Simulation summary

Within r²SCAN, monoclinic B2Ba2CaS6 (C2/m, no. 12) is found to have a mean electron mass of 0.84 m_e.
Within LDA, TiPtAu (P4/nmm) is found to have a volume of 15.5 Å³/atom.
cubic AlNbO6Pb2 (Fm-3m, no. 225) was studied in OFR2, where its mean electron mass equals 0.60 m_e.
Within HSE06, monoclinic AlGa3O4 (C2, no. 5) is found to have a computed band gap of 3.47 eV.
Li2RaSnSe4 (I-42m) was studied in mBEEF, where its energy of formation equals -1.28 eV/atom.
Within PET-OMat-S (machine-learned potential), orthorhombic FeGa3Mn3Ni3Ru2 (Imm2, no. 44) is found to have a bulk modulus of 183 GPa.
ScNbSn (P4/nmm) was studied in r2SCAN+D3(BJ), where its density of states within about 0.2 eV of the Fermi level equals 0.949 states/eV per atom.
Within r²SCAN, monoclinic Cu3Hf2In6La (C2/m, no. 12) (remark: without LO-TO splitting) is found to have a top optical phonon of 214 cm-1.
Within r2SCAN+SOC, cubic FeIr7 (Fm-3m, no. 225) (at 20 GPa) (remark: not the ground state) is found to have a largest spin moment on one atom of 3.339 μB and a largest orbital moment on one atom, in size of 0.076 μB.
Within r²SCAN, rhombohedral GaIn3P2Sb2 (R3m, no. 160) is found to have a lowest optical phonon at the zone centre (negative if imaginary) of 32.06 cm⁻¹.
hcp Ni (P63/mmc, no. 194) (+3% shear strain between [1-100] and [11-20]) was studied in CHGNet 0.3.0 (machine-learned potential), where its energy relative to the unstrained cell equals 2.316 meV/atom and its shear stress equals 2.252 GPa.
Within r²SCAN, monoclinic C3NbTiW (Cm, no. 8) is found to have a density of 9.112 g/cm³, a mean distance to the nearest neighbour of 2.176 Å, a lattice constant a of 7.526 Å, a lattice constant b of 2.985 Å, a lattice constant c of 6.020 Å and a β of the conventional cell of 103.7 °.
trigonal AlCo2Si2 (P-3m1, no. 164) (+2% biaxial strain in the (0001) plane) was studied in r²SCAN, where its density of states within about 0.2 eV of the Fermi level equals 0.314 states/eV per atom, its energy relative to the unstrained cell equals 11.25 meV/atom and its mean in-plane stress, positive in tension equals 7.178 GPa.
tetragonal MnS (I-4m2, no. 119) was studied in SevenNet-0 (machine-learned potential) (remark: doubtful), where its volume equals 22.6 Å³/atom. As measured, MnS (F-43m) has a volume of 21.95 Å³/atom (diffraction).
Within HSE06, tetragonal MoW3 (P4/nmm, no. 129) (on the lattice of Ta3Mo) (remark: doubtful) is found to have a density of states within about 0.2 eV of the Fermi level of 0.379 states/eV per atom.
Within r2SCAN+D3(BJ), monoclinic Te4TiZr (P2/m, no. 10) (+2.4% biaxial strain in the (100) plane) is found to have a volume of 29.8 Å³/atom.
Within CHGNet 0.3.0+D3(BJ) (machine-learned potential), trigonal Be5MgS2Te4 (P3m1, no. 156) (+3% uniaxial strain along [0001]) is found to have a volume of 20.6 Å³/atom.
monoclinic Cd3SSnTe3 (Pm, no. 6) (on the lattice of SnGe3STe3) was studied in PBEsol, where its lowest optical phonon at the zone centre (negative if imaginary) equals 22.95 cm⁻¹.
monoclinic GeK2SeTe (P21/m, no. 11) was studied in BEEF-vdW, where its energy of formation equals -0.79 eV/atom.
tetragonal Ca2Hf2La4NO (I4/mmm, no. 139) was studied in r²SCAN, where its density equals 6.670 g/cm³, its mean distance to the nearest neighbour equals 2.644 Å, its lattice constant a equals 7.342 Å, its lattice constant c equals 9.448 Å and its mean distance from the Hf site to its 12 nearest neighbours equals 3.564 Å.
monoclinic C3Ge5 (Cm, no. 8) (+2% biaxial strain in the (001) plane) was studied in PET-OMat-S (machine-learned potential) (remark: without LO-TO splitting), where its top optical phonon equals 868 cm-1.
Within PET-OMat-S (machine-learned potential), rhombohedral CdHg3S5Zn (R3m, no. 160) (at 0.5 GPa) is found to have a lowest optical phonon at the zone centre (negative if imaginary) of 21.11 cm⁻¹.
Within HSE06, In3Al3Sb2As4 (P3m1) (at 4 GPa) is found to have a lattice constant a of 4.201 Å, a lattice constant c of 20.55 Å, a density of 5.121 g/cm³, a mean distance to the nearest neighbour of 2.522 Å, a shortest distance from Al to its first shell of neighbours of 2.408 Å and a longest distance from Al to its first shell of neighbours of 2.610 Å.
Within PET-OMat-S (machine-learned potential), tetragonal Cd6SeTe5 (P-4m2, no. 115) is found to have a lowest optical phonon at the zone centre (negative if imaginary) of 26.57 cm⁻¹.
hexagonal PRhTi (P-62m, no. 189) was studied in WC, where its computed band gap equals 0.00 eV.
monoclinic CdMg4S6Zn (P2/m, no. 10) was studied in PBEsol+D3(BJ), where its computed smallest direct gap equals 1.748 eV.
Within PBEsol, anatase-type O2Zr is found to have an energy relative to the Pnma structure of -15.36 meV/atom.
Within MACE-MPA-0 (machine-learned potential), trigonal AuNiPdSn2 (P3m1, no. 156) is found to have a bulk modulus of 101 GPa.
Within PBEsol, monoclinic Al6MoTi4W (C2/m, no. 12) (+0.8% uniaxial strain along [010]) is found to have a density of states within about 0.4 eV of the Fermi level of 0.602 states/eV per atom, an energy relative to the unstrained cell of 0.356 meV/atom and a uniaxial stress, positive in tension of 1.257 GPa.
tetragonal AuBaGe2In (I-4m2, no. 119) was studied in r²SCAN, where its energy of formation equals -0.46 eV/atom.
Within v2-sregTM, trigonal Nb4S3Se5 (P3m1, no. 156) (-2.4% uniaxial strain along [1-100]) is found to have a density of states within about 0.4 eV of the Fermi level of 0.713 states/eV per atom.
Within HSE06, triclinic AlAsHgSeTe3 (P1, no. 1) is found to have a volume of 32.6 Å³/atom.